According to vdW-DF3-opt2, K2CdZrO4 (I-4) has an atomic volume of 18.3 Å³ per atom.
According to rev-vdW-DF2, the Mg-Pd-Al compound Mg5PdAl (No. 123) (in the unit cell of Mg5PdIn) has a N(E) within ~0.2 eV of EF of 0.329 states/eV per atom.
According to DFT (r2SCAN), zirconium molybdenum carbide (ZrMoC) (No. 157) (remark: doubtful) has a room-temperature resistivity of 109.1 μΩ cm.
According to SevenNet-l3i5 (machine-learned potential), indium(II) telluride (No. 225) (+4.5% [001]/[110] shear strain) has an energy difference ΔE with respect to the unstrained lattice of 2.411 meV per atom and a shear stress σs of 0.554 GPa.
At the PET-MAD-S 1.6 (machine-learned potential) level, BaSrCuGe (R3m) shows an arithmetic mean of the Voigt and Reuss shear moduli of 8.55 GPa, a Young's modulus (Voigt–Reuss–Hill average) of 22.14 GPa, a C11 of 52.89 GPa, a C12 of 9.55 GPa, a C13 of 4.85 GPa and a C33 of 27.49 GPa.
According to PET-OMat-S (machine-learned potential), Co2HfGe2 (I4/mmm) (remark: without LO-TO splitting) has a highest Γ-point phonon frequency of 328 cm⁻¹.
According to DFT (PBEsol), Al7As3P2Sb2 (No. 160) (under biaxial strain of -3% in the (10-10) plane) has an energy difference ΔE with respect to the unstrained lattice of 18.73 meV per atom and a mean biaxial stress (tension positive) of -4.171 GPa.
At the DFT (r2SCAN) level, the Co-Ni-Ru compound Co3NiRu4 (No. 229) (in the unit cell of Co3NiMn4) shows an avg. NN distance rNN of 2.478 Å and a ⟨dNN⟩ (Ru site, 8-fold coordination) of 2.478 Å.
At the DFT-LDA level, CN3Ta4 (No. 6) shows a formation energy per atom of -1.23 eV/atom.
At the PET-MAD-S 1.6+D3(BJ) (machine-learned potential) level, F3Li3MoO3 (No. 146) (under biaxial strain of -2% in the (0001) plane) shows an atomic volume of 9.7 Å³ per atom.
At the DFT (PBEsol) level, Ta (Im-3m) (-1% biaxial strain in the (111) plane) shows a N(E) within ~0.2 eV of EF of 1.329 states/eV per atom, a mean Fermi velocity ⟨vF⟩ of 6.060 10⁵ m/s, an orientationally averaged unscreened plasma frequency of 9.186 eV, a bare in-plane plasma frequency ωp,ab of 9.182 eV, a Drude plasma frequency for light polarized along c of 9.193 eV and a mean ρ0 × λ over crystal directions of 4.087 10⁻¹⁶ Ω m². Experimentally, unstrained Ta (Im-3m) has a plasma energy of 7.2 eV (295 K, Drude fit) and a plasma energy of 6.2 eV.
At the DFT-LDA level, rubidium scandium telluride (RbScTe2) (No. 164) shows a B0 of 35 GPa.
According to MACE-MPA-0 (machine-learned potential), magnesium cadmium telluride (MgCd3Te4) (No. 156) (+2% [1-100] uniaxial strain) has an atomic volume of 36.6 Å³ per atom.
According to PBEsol+SOC, YTiIrZn (F-43m) has a N(E) within ~0.2 eV of EF of 0.758 states/eV per atom and a mean Fermi velocity ⟨vF⟩ of 2.744 10⁵ m/s.
According to DFT (r2SCAN), lead tin selenide (PbSn5Se6) (No. 12) (+1.2% [001]/[010] shear strain) has an energy difference ΔE with respect to the unstrained lattice of 0.396 meV per atom and a shear stress σs of 0.386 GPa.
According to PET-OMat-S (machine-learned potential), the Ir-Zn-Zr-Al compound Ir6Zn3ZrAl2 (No. 71) (remark: without LO-TO splitting) has a highest Γ-point phonon frequency of 312 cm⁻¹.
According to PBE0, cesium copper gold chloride (Cs2CuAuCl6) (No. 139) has a calculated lowest direct bandgap of 2.045 eV.
According to MN15-L, orthorhombic lanthanum scandium oxide (No. 62) has a calculated lowest direct bandgap of 5.091 eV. Experimentally, LaScO3 (Pnma) has a band gap of 6.0 eV (onset of optical conductivity).
At the DFT-LDA level, magnesium zinc telluride (MgZnTe2) (No. 115) (-2.4% [001] uniaxial strain) shows an atomic volume of 29.4 Å³ per atom.
At the HISS level, Al7P3Bi2Sb2 (R3m) shows a calculated lowest direct bandgap of 0.700 eV.
According to PET-OMat-S (machine-learned potential), Mg2Zn3S3Te2 (R3m) (+1% uniaxial strain along [1-100]) (remark: without LO-TO splitting) has a highest Γ-point phonon frequency of 347 cm⁻¹.
At the PET-MAD-S 1.6 (machine-learned potential) level, Hg2Mg2Se3Te (P-4m2) (+1.6% biaxial strain in the (100) plane) shows an energy difference ΔE with respect to the unstrained lattice of 3.347 meV per atom and a mean biaxial stress (tension positive) of 1.137 GPa.
At the MACE-MPA-0 (machine-learned potential) level, the Ti-Mo-Mn compound TiMo2Mn (No. 216) shows an atomic volume of 14.7 Å³ per atom.
At the Hartree-Fock level, AsGa3P2 (No. 119) (in the unit cell of Al3P2As) shows a calculated band gap Eg of 7.34 eV.
According to rMS-RPBEl, the Hf-Pt-Al compound Hf6PtAl2 (No. 189) (under biaxial strain of -2% in the (11-20) plane) has a N(E) within ~0.2 eV of EF of 0.815 states/eV per atom, an energy difference ΔE with respect to the unstrained lattice of 11.51 meV per atom and a mean biaxial stress (tension positive) of -4.649 GPa.
At the PBEsol+DMFT level, titanium indium carbide (Ti2InC) (No. 194) (-2.25% [0001] uniaxial strain) shows a largest long-lived d-shell local moment in the paramagnetic state of 0.065 μB, a highest instantaneous on-site magnetic moment of the d electrons of 1.558 μB and a quasiparticle mass enhancement factor m*/mb of 1.110.
At the DFT (r2SCAN) level, barium strontium calcium oxide (Ba2Sr2CaO5) (No. 8) shows an average distance from Sr to its 6 nearest neighbors of 2.618 Å and an average distance from Ba to its 6 nearest neighbors of 2.700 Å.
At the DFT (r2SCAN) level, Na2SnZrSe4 (P2/m) shows an atomic volume of 24.9 Å³ per atom.
At the DFT (PBEsol) level, scandium indium yttrium nitride (Sc3InYN5) (No. 160) shows a ΘD (elastic) of 685.8 K.
At the r2SCAN+D3(BJ) level, MoN2 (P6422) shows a formation energy per atom of -0.10 eV/atom.
According to LDA (VWN), the Ti-In compound Ti3In (No. 139) has a calculated band gap Eg of 0.00 eV.
According to DFT (PBEsol), tungsten aluminum carbide (WAlC2) (No. 156) has a formation energy per atom of 0.35 eV/atom.